A (001)-oriented film of PtNi₂ (slab thickness ca. 12 Å, Miller indices {110} in the underlying cubic lattice, Cu substitution at the outermost Ni positions) was studied in r2SCAN meta-GGA, where its magnetization M equals 0.4 μ_B/atom.
orthorhombic NaLi₅CdBr₈ (space group Immm) was studied in SevenNet-l3i5+D3(BJ) (machine-learned potential), where its incompressibility equals 28 GPa.
Within DFT-LDA, the (112̄0) surface plane of 9R-zinc sulfide (7.5 Å slab) is found to have an ionization potential of 6.3 eV. Experiment gives ZnS (phase not stated) an ionisation energy of 7.5 eV.
Within GGA-PBE, the (112̄0) surface plane of α-germanium telluride (12.7 Å slab) is found to have an E_surf of 0.2 J m⁻².
Within HSE06 hybrid DFT, a sheet of PtS2 (space group P-3m1) (2 layers) is found to have a theoretical minimum vertical band gap of 1.897 eV.
β-silicon nitride was studied in GGA-PBEsol, where its ΔHf equals -1.3 eV per atom. As measured, it has a formation enthalpy of -828 kJ/mol, or -1.226 eV/atom (powder, 298.15 K, fluorine combustion calorimetry).
Within WC, the (100) surface of Ni2B (space group I4/mcm) (7.4 Å film) is found to have a theoretical bandgap energy of 0.0 eV. Measurements on bulk Ni2B (I4/mcm) find a band gap of 0 eV (metallic, no gap).
Within GGA-PBE, orthorhombic IrWO₅ (space group Amm2) is found to have a density of states within about 0.2 eV of the Fermi energy of 0.253 states/eV per atom.
The (101̄0) surface plane of rhombohedral TaVC₂ (space group R3̄m) (5.3 Å slab) was studied in r2SCAN meta-GGA, where its E_surf equals 3.4 J m⁻².
The (1 1 1) surface plane of Cu3Au-type VIr₃ (8.8 Å slab) was studied in rev-vdW-DF2, where its density of states within about 0.2 eV of the Fermi energy equals 0.962 states/eV per atom.
Within GGA-PBEsol, rhombohedral NaMoSO (space group R3m) is found to have a ΔHf of -1.2 eV per atom.
Within PET-OMAD-S (machine-learned potential), orthorhombic Ta₂NbSi₆ (space group C222) is found to have a modulus of rigidity (Hill average) of 124.3 GPa and a polycrystalline Young's modulus (Hill) of 300.9 GPa.
Within DFT-LDA, the (1 0 0) surface plane of C38-type manganese aluminum germanide (7.7 Å slab) is found to have a workfunction of 4.6 eV.
Within GGA-PBEsol, a neutral Be interstitial in BeSO4 (space group I-4) (30-atom cell, from the pure elements) is found to have a formation enthalpy of 0.1 eV.
The (0 0 1) surface plane of bcc iron (15.6 Å slab) was studied in PBE+rVV10L, where its workfunction equals 4.0 eV. Measurements on it find a work function of 4.67 eV ((001) face).
Within GGA-PBEsol, the (001) surface of CuAl4 (space group I4/m) (5.9 Å film) is found to have a density of states within about 0.2 eV of the Fermi energy of 0.566 states/eV per atom.
Within HSE06@PBE, the (0 0 1) surface plane of rocksalt magnesium oxide (12.5 Å slab) is found to have an electron affinity χ of 1.2 eV. In the lab, MgO (Fm-3m) shows an electron affinity of 0.85 eV.
Within revPBE, a neutral vacancy on the P sublattice (V_P) in rocksalt tin monophosphide (calculated in a cell of 32 atoms) (remark: doubtful) is found to have a density of states within about 0.4 eV of the Fermi energy of 0.380 states/eV per atom.
Within GGA-PBEsol, neutral interstitial Re (Reᵢ) in tetragonal Re₃MoO₁₂ (space group P4/mmm) (32-atom host supercell, chemical potentials taken from the elemental phases) (remark: doubtful: the cell isn't fully relaxed) is found to have a formation enthalpy of 3.4 eV.
Within GGA-PBE, the (100) surface of PdNiAlBi (space group Pmn21) (4.2 Å film) is found to have a theoretical bandgap energy of 0.0 eV.
The (1 1 0) surface plane of tetragonal W₄Ag (space group I4/mmm) (6.8 Å slab) was studied in MACE-MPA-0 (machine-learned potential), where its E_surf equals 2.2 J m⁻².
The (010) surface of AuAlC2N4 (space group C2/m) (4.8 Å film) was studied in GGA-PBE, where its average nearest-neighbor distance equals 1.417 Å, its separation of the film's two opposite outermost atomic planes equals 4.123 Å and its shortest interatomic distance equals 1.176 Å.
Within PBE+D3(BJ), 3R-niobium disulfide is found to have a density of states within about 0.2 eV of the Fermi energy of 0.858 states/eV per atom and an average vF of 2.493 10⁵ m/s.
Within GGA-PBEsol, the (1 1 1) surface plane of fcc rhodium (6.5 Å slab) is found to have an electronic DOS g(EF) of 1.488 states/eV per atom.